Computed values

When C4P2F12 (#14) is calculated with r2SCAN+rVV10, the volume is 12.9 Å³/atom.

We ran r2SCAN on LiWCl6 (#146) and found that its volume is 25.0 Å³/atom. Experimentally, LiWCl6 (R3) has a volume of 24.23 Å³/atom (293 K, diffraction).

When HgCdTeSe (I212121) is calculated with r2SCAN+rVV10, the volume is 31.6 Å³/atom.

We ran r2SCAN on MgPt15Si8 (I-4m2) and found that its volume is 15.6 Å³/atom.

We ran r2SCAN on ZrRhAs (#216) and found that its volume is 18.7 Å³/atom.

When Nb2WSe2S4 (Cm) is calculated with rev-vdW-DF2, the volume is 19.6 Å³/atom.

When Hf6Zr3N (#193) is calculated with r2SCAN, the volume is 20.8 Å³/atom.

We ran r2SCAN on Zr6CoIn2 (#189) and found that its volume is 21.6 Å³/atom.